Compound  Symmetry  Functional  Remark  ω<sub>max</sub>(Γ) [cm⁻¹]  experiment
LiYF4  I41/a  PBEsol, harmonic, on the crystal relaxed again in that  without LO-TO splitting  453  highest zone-centre phonon = 447 cm⁻¹ (Raman)